[TPSS] Ti3Mo2WGe2Si [Amm2]: average DOS within approximately ±0.4 eV of the Fermi level = 0.755 states/eV per atom, energy of mixing ΔE_mix (reference states: Ti3Mo3Ge2Si and Ti3W3Ge2Si, both in space group P-62m) = -0.873 meV per atom
[DFT (PBEsol)] HfTiO4 [I41/amd]: enthalpy of formation = -3.31 eV per atom [experiment: HfTiO4 (orthorhombic alpha-PbO2 type, disordered, Pbcn): formation enthalpy -2034 kJ/mol (powder, 298 K, oxide-melt solution calorimetry with tabulated oxide enthalpies)]